Within LDA, hexagonal MoSSe in P-6m2, no. 187 (+1% (0001) biaxial strain) is found to have a volume per atom of 18.4 Å³ per atom.
hexagonal MoTaS2Se2 in P-6m2, no. 187 was studied in PBE+D3(BJ), where its volume per atom equals 19.2 Å³ per atom.
trigonal Ba3Hf2TiO9 in P-3m1, no. 164 was studied in PW91, where its volume per atom equals 14.2 Å³ per atom.
Within rev-vdW-DF2, Mo2Se3Te in P3m1 (+1.6% biaxial strain in the (0001) plane) is found to have a volume per atom of 22.2 Å³ per atom.
Within r2SCAN, monoclinic Ta4Ru2N3 in C2/m, no. 12 (-0.75% (001) biaxial strain) is found to have a volume per atom of 12.7 Å³ per atom.
Within PBE, orthorhombic Co5Pd3Si2Ge2 in Pmm2, no. 25 is found to have a volume per atom of 12.6 Å³ per atom.
Within PBE, rhombohedral Sb in R-3, no. 148 is found to have a volume per atom of 31.3 Å³ per atom. Experiment gives Sb (R-3m) a volume of 30.14 Å³/atom (diffraction).
Within PBEsol, monoclinic In2GaAlS5O in Cm, no. 8 (under uniaxial strain of -1.2% in the [010] direction) is found to have a volume per atom of 18.8 Å³ per atom.
rhombohedral Sb2Te3 in R-3m, no. 166 was studied in r2SCAN+D4, where its volume per atom equals 33.0 Å³ per atom. In experiments on Sb2Te3 (R-3m), the volume is 31.97 Å³/atom (302 K, diffraction).
Within MACE-MPA-0 (machine-learned potential), orthorhombic Cr2MoCN2 in Amm2, no. 38 (6 GPa) is found to have a volume per atom of 8.6 Å³ per atom.
cubic Al4SbAs3 in P-43m, no. 215 (+2.25% (001) biaxial strain) was studied in PET-MAD-S 1.6 (machine-learned potential), where its volume per atom equals 25.1 Å³ per atom.
Within r2SCAN, Ga2AsSb in Pmn21 is found to have a volume per atom of 25.7 Å³ per atom.
stishovite (SiO2) in P42/mnm (at 4 GPa) was studied in vdW-DF, where its volume per atom equals 8.1 Å³ per atom. In experiments on SiO2 (P42/mnm) at ambient pressure, the volume is 7.79 Å³/atom (diffraction).
Within SevenNet-0 (machine-learned potential), BiFeO3 in R3m is found to have a volume per atom of 13.5 Å³ per atom. Experiment gives BiFeO3 (R3c) a volume of 12.36 Å³/atom (296 K, diffraction).
Mn3TeO6 in R-3 (-1% biaxial strain in the (0001) plane) was studied in MACE-MPA-0 (machine-learned potential) (remark: not the ground state), where its volume per atom equals 12.6 Å³ per atom. Experiment gives unstrained Mn3TeO6 (R-3) a volume of 12.11 Å³/atom (293 K, diffraction).
orthorhombic GaB3N2P2 in Amm2, no. 38 was studied in PBEsol, where its volume per atom equals 10.3 Å³ per atom.
bcc Ag was studied in PET-OMat-S (machine-learned potential), where its volume per atom equals 17.9 Å³ per atom. When Ag (Fm-3m) is measured, the volume is 16.87 Å³/atom (diffraction).
Within PBE, cubic KNaTiF6 in F-43m, no. 216 is found to have a volume per atom of 16.5 Å³ per atom.
cubic MoW3 in Fm-3m, no. 225 (-1% (001) biaxial strain) was studied in PBEsol, where its volume per atom equals 15.4 Å³ per atom.
rhombohedral PbTi4C3Ge2 in R3m, no. 160 (6 GPa) was studied in r2SCAN+rVV10, where its volume per atom equals 16.2 Å³ per atom.
In8SeS7 in P3m1 (at 0.5 GPa) was studied in PBE+D3(BJ), where its volume per atom equals 26.1 Å³ per atom.
trigonal Zn4SSe2Te in P3m1, no. 156 was studied in PBEsol, where its volume per atom equals 22.9 Å³ per atom.
LiCl in I4/mmm was studied in optB88-vdW, where its volume per atom equals 19.9 Å³ per atom. In the lab, LiCl (Fm-3m) shows a volume of 17.00 Å³/atom (diffraction).
RuCrCN in P63mc was studied in SevenNet-l3i5 (machine-learned potential), where its volume per atom equals 9.7 Å³ per atom.
tetragonal SnSiGe2 in P-4m2, no. 115 was studied in rVV10, where its volume per atom equals 26.2 Å³ per atom.
SiSn in Pm-3m was studied in GFN1-xTB (tight binding), where its volume per atom equals 17.2 Å³ per atom.
Within MACE-MPA-0 (machine-learned potential), cubic LaAg in Pm-3m, no. 221 is found to have a volume per atom of 28.1 Å³ per atom. When it is measured, the volume is 26.58 Å³/atom (diffraction).
cubic LiBiHfTiO6 in F-43m, no. 216 (12 GPa) was studied in PET-OMat-S (machine-learned potential), where its volume per atom equals 11.9 Å³ per atom.
Within LDA, Mo4S3Te5 in P3m1 is found to have a volume per atom of 21.1 Å³ per atom.
orthorhombic InGaAsBi in Pmm2, no. 25 (-1.2% (100) biaxial strain) was studied in PBE, where its volume per atom equals 31.0 Å³ per atom.
monoclinic PtCrO2 in C2/m, no. 12 was studied in SevenNet-l3i5 (machine-learned potential) (remark: doubtful), where its volume per atom equals 11.7 Å³ per atom.
tetragonal NbO2 in I41/amd, no. 141 (-1.5% (110) biaxial strain) was studied in PBEsol, where its volume per atom equals 11.4 Å³ per atom. Experimentally, unstrained NbO2 (I41/a) has a volume of 11.72 Å³/atom (diffraction).